DFT results

As3Ga2AlN6 (space group Cm)
functional: PBEsol
volume: 13.4 Å³/atom

GaAlIn₂P₃As (space group Pmm2, no. 25)
functional: SevenNet-0+D3(BJ) (machine-learned potential)
volume: 23.3 Å³/atom

GaZn₂AgS₄ (space group Pmn2₁, no. 31)
functional: PBEsol
volume: 20.1 Å³/atom

PbSrPI (space group R3m, no. 160)
functional: optB88-vdW
volume: 34.3 Å³/atom

Ti₄Hf₃N₇ (space group Immm, no. 71)
functional: PET-OMat-S (machine-learned potential)
volume: 10.6 Å³/atom

PtMgO₂ (space group R3̄m, no. 166)
functional: SevenNet-0 (machine-learned potential)
volume: 11.7 Å³/atom

GeSiO₄ (space group C2, no. 5), -3.6% biaxial strain in the (001) plane
functional: rigid-ion Morse (force field)
volume: 16.1 Å³/atom

Ti₄HfSe₁₀ (space group P3̄m1, no. 164), at 6 GPa
functional: PBE+D3(BJ)
volume: 19.1 Å³/atom

WNbCN (space group Pmm2, no. 25), -4.5% biaxial strain in the (010) plane
functional: PET-OMat-S (machine-learned potential)
volume: 10.3 Å³/atom

Fe₆HfGe₆ (space group P6/mmm, no. 191)
functional: PET-OMat-S (machine-learned potential)
volume: 13.7 Å³/atom
experiment: volume = 13.47 Å³/atom (diffraction)

Be₂Si (space group Fm3̄m, no. 225), -1% biaxial strain in the (001) plane
functional: PBEsol
volume: 12.0 Å³/atom

VWO₄ (space group Pmma, no. 51), +1% uniaxial strain along [100]
functional: PBE
volume: 17.5 Å³/atom